1. CSi₁₁ in R3: GFN1-xTB (tight binding) Voigt–Reuss–Hill shear modulus 50.55 GPa, Hill-averaged Young's modulus 128.8 GPa, C11 170.2 GPa, C12 61.48 GPa, C13 49.55 GPa
2. hexagonal gallium monophosphide: r2SCAN+D4 harmonic mean of the directional hole effective masses 0.285 m_e; vs expt.: GaP (F-43m): hole mass = 0.5 m_e (mean value)
3. NbW₂Mo₃ in Cmm2: r²SCAN mean atomic volume 16.1 Å^3/atom
4. PbCdSSe in P3m1: DFT-LDA mean atomic volume 30.8 Å^3/atom
5. purple gold (AuAl₂), +1.5% axial strain along [001] at fixed cross-section: GGA-PBEsol mean density of states in a window of roughly ±0.2 eV centred on EF 0.306 states/eV per atom, mean Fermi speed 10.82 10⁵ m/s, energy relative to the unstrained structure 1.882 meV per atom, uniaxial stress (+ tensile, − compressive) 2.207 GPa
6. AgCu2Sn in R3m: PBEsol+D3(BJ) theoretical band gap Eg 0.00 eV
7. HgBr₂ (mercury dibromide) in P4₂/nmc, -1% isotropic strain within the (001) plane: DFT-LDA energy relative to the unstrained structure 0.326 meV per atom, mean in-plane stress σ∥ (positive = tensile) -0.172 GPa
8. rhombohedral diindium trioxide, +2.4% isotropic strain within the (0001) plane: GGA-PBE theoretical min. direct gap 0.865 eV; vs expt.: unstrained In2O3 (cubic bixbyite, Ia-3): band gap = 2.7 eV (single crystal, photoemission)